Computed values

crystal; space group; case; method; result; lab value
GaLaLi2Se4; I-42m, #121; -; DFT-HSE06; "maximum phonon frequency ω_max at Γ (HSE06, no NAC) 361 cm^-1; IR intensity of the strongest mode (HSE06) 657 km/mol per formula unit; HSE06 total integrated infrared absorption intensity per unit volume 13.75 km/mol per Å³; fraction of the total IR intensity in the strongest line (HSE06) 26 %; ν (strongest IR line, HSE06) 361 cm^-1"; -
4H-aluminum nitride; -; -; Boltzmann equation in r²SCAN+rVV10; "relative coherence contribution to the lattice thermal conductivity at room temperature (BTE, r2SCAN) 0.12 %; ratio of κ_L in the most conductive direction to that in the least conductive at room temperature (Boltzmann transport, r²SCAN) 1.24; lowest directional κ_L at room temperature (r2SCAN, phonon BTE) 212.83 W/(m K); average phonon linewidth-to-frequency ratio at room temperature from the Boltzmann transport equation with r2SCAN 0.18 %; orientation-averaged phonon thermal conductivity at room temperature from r²SCAN Boltzmann transport calculations 246.51 W/(m K); average κ_lat (r2SCAN+vdW, 300 K, grain size 20 nm) 31.7 W/(m K)"; AlN (2H, P63mc): thermal conductivity = 2.85 W/(cm K)
TaLuP2 (20-23) surface; P63/mmc, #194; -; DFT-r2SCAN; E_surf 1.80 J/m²; -
Li5AgIn4Al2Te12; C2; -; DFT-r2SCAN; net spin moment 0.00 μB per atom; -
ScTaO4; I-4m2; (100) surface; DFT-r2SCAN; valence band maximum below the vacuum level 7.24 eV; -
Cu4MgLi7Ge4; P-43m, #215; wavelength: 633, thickness: 10; DFT-PBEsol; "a* (CIE 1976 L*a*b*) -5; b* -32; CIE 1976 a,b chroma 32; solar absorptance of a flat surface 37 %; light transmittance τ_v of a layer of thickness 10 nm under daylight illumination 75 %; photon-energy span of the hyperbolic band 0.00 eV"; -
GaCo (01-12) surface; R-3, #148; -; DFT-r2SCAN; E_surf 1.73 J/m²; -
Y5LaCa2Te8; P4/mmm, #123; -; r²SCAN+rVV10; mean atomic volume 30.1 Å^3/atom; -
PtGeTe; P213, #198; -; DFT-HSE06; calculated minimum direct band gap 0.82 eV; -
InGaP2; F-43m; -; DFT-HSE06; mean atomic volume 23.0 Å^3/atom; -
ScB4; P4/mbm, #127; -; DFT-r2SCAN; "charge-current spin polarization P_j (majority spin positive) 0.00 %; smallest principal value of the plasma frequency tensor 2.77 eV; largest principal value of the plasma frequency tensor 4.08 eV; ρ_0λ 28.0 10⁻¹⁶ Ω m²; resistivity–mean free path product along the most favorable axis 18.3 10⁻¹⁶ Ω m²; worst-axis ρλ product 38.0 10⁻¹⁶ Ω m²"; -
aluminum orthoborate; P6322, #182; -; DFT-r2SCAN; mean atomic volume 8.1 Å^3/atom; AlBO3 (R-3c): volume = 7.91 Å³/atom (diffraction)